DFT results

## SiPF7 (221) (P2_13, No. 198)
DFT-r2SCAN results
surface energy: 0.04 J/m2

## CsRbSiO3 (C2/m)
PBE0 results
remark: without LO-TO splitting
highest zone-center phonon frequency: 1033 cm-1

## K4Bi2O (I4/mmm)
vdW-DF3-opt2 results
volume: 28.4 Å³/atom

## Y3C (Immm), (001) surface
r2SCAN+rVV10 results
work function: 3.17 eV

## chromium(III) tantalate (P2/c, No. 13)
DFT-r2SCAN results
bulk modulus: 225 GPa
experimental value: CrTaO4 (alloy, P42/mnm): bulk modulus 181 GPa

## Hf3CN (R-3)
DFT-r2SCAN results
volume: 14.2 Å³/atom

## copper magnesium tantalum oxide (Cu3Mg2TaO6) (C2/m, No. 12), temperature: 300
Boltzmann equation in PET-MAD, on a structure that the potential relaxed and DFT didn't results
mean lattice thermal conductivity at 300 K by the Boltzmann equation in a learned potential: 5.51 W/(m K)
lattice thermal conductivity in its best direction at 300 K by the Boltzmann equation in a learned potential: 8.29 W/(m K)
lattice thermal conductivity in its worst direction at 300 K by the Boltzmann equation in a learned potential: 3.60 W/(m K)
ratio of the best direction's lattice thermal conductivity to the worst's at 300 K by the Boltzmann equation in a learned potential: 2.30
mean lattice thermal conductivity with one isotope of each element at 300 K by the Boltzmann equation in a learned potential: 5.59 W/(m K)
mean width of the phonons, as a share of their frequency, at 300 K by the Boltzmann equation in a learned potential: 2.79 %

## cadmium chromium telluride (CdCr2Te3) (I-4m2, No. 119), (116) surface plane
r2SCAN+rVV10 results
surface energy: 0.38 J/m2

## SnBi2AgTlSe2S3 (P3m1, No. 156)
DFT-HSE06 results
calculated least direct gap: 0.48 eV

## Se11S (P2, No. 3)
DFT-HSE06 results
calculated least direct gap: 1.83 eV

## ZrHf2GeO8 (I-42m, No. 121)
DFT-r2SCAN results
formation energy: -3.29 eV/atom

## silver bismuth tungsten oxide (Ag2Bi2WO7) (Cc, No. 9)
optB86b-vdW results
formation energy: -1.37 eV/atom

## Zn2BF4As (I-42d, No. 122)
r2SCAN+rVV10 results
calculated band gap: 3.11 eV

## Ir2Pt6BeSi3 (Cmmm), (241) surface
DFT-r2SCAN results
surface energy: 2.07 J/m2

## Tl2AgVO4 (C2/c)
r2SCAN+U results
shear modulus: 6 GPa
Young's modulus: 15 GPa

## ZrTa2C2 (Immm)
the Boltzmann equation for a metal (r2SCAN, scaled by Ziman's formula, with PBEsol's spin-orbit correction) results
phonon-limited resistivity at 77 K by Ziman's formula in r2SCAN, with any correction for spin-orbit coupling: 2.56 μΩ cm

## Hg3S2O7 (C2/c, No. 15)
rev-vdW-DF2 results
formation energy: -0.95 eV/atom

## GeSi3C4 (P-4m2)
DFT-r2SCAN results
density: 3.97 g/cm³
energy above competing phases: 105 meV/atom
cohesive energy: 6.16 eV/atom

## Pb3Se2S (P-3m1), gap: G0W0, wavelength: 365, period: 100, width: 30, height: 150
r2SCAN+rVV10 with the gap of G₀W₀@r2SCAN, with independent particles results
film's refractive index n at 365 nm: 4.40
film's extinction coefficient k at 365 nm: 4.09

## MgZnSi2As4 (I-4)
DD-r2SCANH with spin-orbit coupling results
calculated band gap: 1.89 eV

## mercury beryllium telluride (Hg3Be4Te7) (C2, No. 5)
DFT-r2SCAN results
density: 6.65 g/cm³
energy above competing phases: 26 meV/atom
cohesive energy: 2.65 eV/atom

## sodium lutetium tetrafluoride (P4/nbm, No. 125)
DFT-HSE06 results
calculated band gap: 9.10 eV

## magnesium ruthenium hydride (Mg2RuH4) (Cmcm, No. 63)
G₀W₀@r2SCAN results
least direct gap by G0W0 from r2SCAN: 3.00 eV
excess of the least direct gap over the band gap by G0W0 from r2SCAN: 0.97 eV

## lead lutetium oxide (Pb6Lu2O9) (Cccm, No. 66)
DFT-r2SCAN results
net magnetic moment: 0.00 μB/atom

## calcium copper tin nitride (Ca6CuSn2N) (Fm-3m, No. 225)
DFT-HSE06 results
calculated band gap: 0.88 eV

## magnesium rhodium telluride (MgRhTe) (F-43m, No. 216), spin-orbit: if heavy
the Boltzmann equation for a metal (on r2SCAN's electron-phonon coupling, with PBEsol's spin-orbit correction) results
phonon-limited resistivity at 300 K: 22.69 μΩ cm
phonon-limited resistivity at 300 K along the best direction in r2SCAN, with any correction for spin-orbit coupling: 22.69 μΩ cm
ratio of the highest to the lowest resistivity by direction in r2SCAN, with any correction for spin-orbit coupling: 1.00
mean free path of electrons at 300 K in r2SCAN, with any correction for spin-orbit coupling: 5.8 nm
Drude lifetime of the electrons at 300 K in r2SCAN, with any correction for spin-orbit coupling: 8.6 fs
resistivity at 300 K of a square wire 8 nm wide in r2SCAN, with any correction for spin-orbit coupling: 36.8 μΩ cm

## lithium zinc nitride (Li5ZnN4) (P4/m, No. 83)
DFT-r2SCAN results
net magnetic moment: 0.00 μB/atom

## cadmium gallium fluoride (Cd2GaF7) (P2_1/c, No. 14)
HSE06 with spin-orbit coupling where it matters, over all directions results
mean electron effective mass: 0.43 m_e

## Ga12Zn5O2N14 (Imm2, No. 44)
DFT-r2SCAN results
volume: 13.1 Å³/atom

## BiAuTe (C2/c)
DFT-HSE06 results
calculated band gap: 0.18 eV

## Ga4Mn12Na4K3As12Te4 (P-3m1, No. 164), double counting: fixed, bands: r2scan, kelvin: 600
r2SCAN+DMFT at 600 K with a fixed double counting, paramagnetic, with an assumed rate for phonons results
resistivity at 600 K by DMFT: 2578 μΩ cm
paramagnet's Seebeck coefficient at 600 K by DMFT: 104 μV/K

## AgBiO2 (P21/m)
DFT-r2SCAN results
net magnetic moment: 0.00 μB/atom